{"formula": "trigonal Ti5Na4O12", "xc": "r2SCAN meta-GGA", "bulk elastic modulus [GPa]": 147}
{"formula": "Mg3SrSi4O12", "sg": "C2", "xc": "r2SCAN meta-GGA", "bulk elastic modulus [GPa]": 110}
{"formula": "Ni2FeSbO6", "sg": "R3", "xc": "r2SCAN+U", "bulk elastic modulus [GPa]": 199}
{"formula": "Sr4NaB3N6", "sg": "Im-3m", "xc": "r2SCAN meta-GGA", "bulk elastic modulus [GPa]": 79}
{"formula": "NiScH3", "sg": "Cmcm", "xc": "r2SCAN meta-GGA", "bulk elastic modulus [GPa]": 119}
{"formula": "hübnerite (WMnO4)", "xc": "r2SCAN meta-GGA", "bulk elastic modulus [GPa]": 139, "measured": "bulk modulus 131 GPa (single crystal, high-pressure single-crystal diffraction of Macavei and Schulz)"}
{"formula": "Sb2TeI", "sg": "R-3m", "xc": "r2SCAN+rVV10", "bulk elastic modulus [GPa]": 24}
{"formula": "Cd2SbAs2Cl", "sg": "C2/c", "xc": "r2SCAN+rVV10", "bulk elastic modulus [GPa]": 33}
{"formula": "double perovskite TaLa2NaO6", "xc": "r2SCAN meta-GGA", "bulk elastic modulus [GPa]": 109}
{"formula": "SnNi6Te2", "sg": "I-4m2", "xc": "r2SCAN meta-GGA", "bulk elastic modulus [GPa]": 121}
{"formula": "SnCo8Sc3", "sg": "P3m1", "case": "no spin", "xc": "r2SCAN meta-GGA", "bulk elastic modulus [GPa]": 183}
{"formula": "GaZn2Ni3Ti3", "sg": "Amm2", "xc": "r2SCAN meta-GGA", "bulk elastic modulus [GPa]": 157}
{"formula": "Co5Mn24", "sg": "C2", "xc": "r2SCAN meta-GGA", "bulk elastic modulus [GPa]": 83}
{"formula": "Y2Co2SiC", "sg": "Immm", "xc": "r2SCAN meta-GGA", "bulk elastic modulus [GPa]": 125}
{"formula": "CdBa", "sg": "Pm-3m", "xc": "r2SCAN meta-GGA", "bulk elastic modulus [GPa]": 22}
{"formula": "RbCoCrF6", "sg": "C2/m", "xc": "r2SCAN+U", "bulk elastic modulus [GPa]": 51}
{"formula": "OsSc3O", "sg": "Cmcm", "xc": "r2SCAN meta-GGA", "bulk elastic modulus [GPa]": 136}
{"formula": "Ti2ZrN", "sg": "Cmmm", "xc": "r2SCAN meta-GGA", "bulk elastic modulus [GPa]": 148}
{"formula": "InSiSe3", "sg": "P-31m", "xc": "r2SCAN meta-GGA", "bulk elastic modulus [GPa]": 23}
{"formula": "AlY2", "sg": "Pnma", "case": "no spin", "xc": "r2SCAN meta-GGA", "bulk elastic modulus [GPa]": 57}
{"formula": "GeSi7", "sg": "P-43m", "xc": "r2SCAN+rVV10", "bulk elastic modulus [GPa]": 96}
{"formula": "HgCs2Se2", "sg": "Pbam", "xc": "r2SCAN+rVV10", "bulk elastic modulus [GPa]": 16}
{"formula": "Fe3MnTa2", "sg": "P63/mmc", "xc": "DFT (PBEsol)", "bulk elastic modulus [GPa]": 250}
{"formula": "ZnPdGd", "sg": "P-62m", "xc": "r2SCAN meta-GGA", "bulk elastic modulus [GPa]": 93}
{"formula": "kesterite-type ZnCu2SiSe4", "xc": "r2SCAN+rVV10", "bulk elastic modulus [GPa]": 75}
{"formula": "Ga2Mn5B2", "sg": "Cmce", "xc": "r2SCAN meta-GGA", "bulk elastic modulus [GPa]": 124}
{"formula": "AlNiTeO6", "sg": "P1", "xc": "r2SCAN+U", "bulk elastic modulus [GPa]": 125}
{"formula": "ScAl7N8", "sg": "Cm", "xc": "r2SCAN meta-GGA", "bulk elastic modulus [GPa]": 199}
{"formula": "γ-TeO2", "sg": "P212121", "xc": "r2SCAN meta-GGA", "bulk elastic modulus [GPa]": 28, "measured": "TeO2 (paratellurite, P41212): bulk modulus 43.7 GPa (298 K, adiabatic)"}
{"formula": "MnRh4In3", "sg": "P4/mmm", "xc": "r2SCAN meta-GGA", "bulk elastic modulus [GPa]": 173}
{"formula": "TaLi7O6", "sg": "R3", "xc": "r2SCAN meta-GGA", "bulk elastic modulus [GPa]": 103}
{"formula": "MnCoN2", "sg": "R3m", "xc": "r2SCAN meta-GGA", "bulk elastic modulus [GPa]": 142}